Calculated properties

crednerite CuMnO₂ | RPBE | elastic stiffness coefficient c33 285 GPa | elastic stiffness coefficient c44 29.0 GPa | elastic stiffness coefficient c66 34.0 GPa
dicalcium cuprate (Ca₂CuO₃) (Immm) | revPBE+D3 | longitudinal sound speed 6.92 km s⁻¹ | transverse speed of sound 3.96 km s⁻¹ | Debye temperature 555 K; vs experimental value: Debye temperature = 521 K (single crystal, calorimetric, heat capacity)
Lu5Sn3 (P63/mcm) | GGA-PBE | lattice parameter along the a axis 8.766 angstrom | cell parameter along the c axis 6.378 angstrom
diboron trisulfide-I | MACE-MPA-0 (a learned potential that was trained on PBE), at its own relaxed structure and not DFT's | formation energy per atom -0.43 eV per atom; vs experimental value: formation enthalpy = -252.3 kJ/mol (monoclinic, 298 K)
phenakite-type lithium tetrafluoroberyllate | HSE06 | cell volume per atom 10.9 Å3/atom; vs experimental value: volume = 10.82 Å³/atom (diffraction)
YAl2 (Fd-3m) | MS2 | elastic stiffness coefficient c33 187 GPa | elastic stiffness coefficient c44 59.0 GPa | elastic stiffness coefficient c66 59.0 GPa
L12 Zr₃Al | BEEF-vdW | formation energy per atom -0.30 eV per atom
tungsten oxide tetrafluoride (WOF₄) (P1̄) | r2SCAN0 | formation energy per atom -2.76 eV per atom; vs experimental value: WOF4 (C2/m): formation enthalpy = -1407 kJ/mol (298 K)